Computed values

At the DFT-PBEsol level, BaSrF₄ (P4/mmm, no. 123) shows a Hill-averaged shear modulus GH of 29.35 GPa, an isotropic Young's modulus in the Voigt–Reuss–Hill (VRH) scheme of 76.78 GPa, an elastic stiffness coefficient c11 of 103.8 GPa, an elastic stiffness coefficient c12 of 46.51 GPa and an elastic stiffness coefficient c13 of 46.65 GPa.
At the SCAN level, Sc2InGaN4 (Pmm2) (+1% biaxial strain in the (001) plane) shows a directionally averaged hole effective mass (harmonic mean) of 0.613 m0.
According to AM05, Ru₃Nb₃CN₅ (P4mm, no. 99) has a density of states within about 0.4 eV of the Fermi energy of 0.526 states/eV per atom and a largest single-site spin moment (m_max) of 0.000 μ_B.
According to DFT-PBE, PbZn₂PAs (P4mm, no. 99) has a ΔEf of -0.03 eV atom⁻¹.
According to PW91, germanium oxide (P6₂22, no. 180) (external pressure of 6 GPa) has a cell volume per atom of 16.0 Å³ per atom. In the lab, GeO2 (P42/mnm) at ambient pressure shows a volume of 9.22 Å³/atom (diffraction).
According to HSE06@PBE, InGaAl₆N₈ (Pm, no. 6) has a computed minimum direct band gap of 3.752 eV.
According to DFT-PBE, Sr2TiSnO6 (P4mm) (+2.25% biaxial strain in the (001) plane, other dimensions held) has a directionally averaged hole effective mass (harmonic mean) of 1.140 m0.
At the SCAN level, zinc-blende boron monophosphide shows a cell volume per atom of 11.6 Å³ per atom. As measured, it has a volume of 11.68 Å³/atom (diffraction).
At the DFT-PBEsol level, In₃BP₃Sb (P3m1, no. 156) shows a cell volume per atom of 23.7 Å³ per atom.
At the DFT (r2SCAN) level, CuPdSn (I4/mmm) shows a computed Eg of 0.00 eV.
According to DFT (r2SCAN), Cs₂PbHgBr₆ (P4/mmm, no. 123) has a lattice constant a of 5.831 Å, a c of 11.36 Å, a density ρ of 4.957 g/cm³ and an average nearest-neighbor distance of 3.053 Å.
According to AM05, rock-salt titanium(IV) carbide (external pressure of 12 GPa) has a density of states within about 0.2 eV of the Fermi energy of 0.147 states/eV per atom.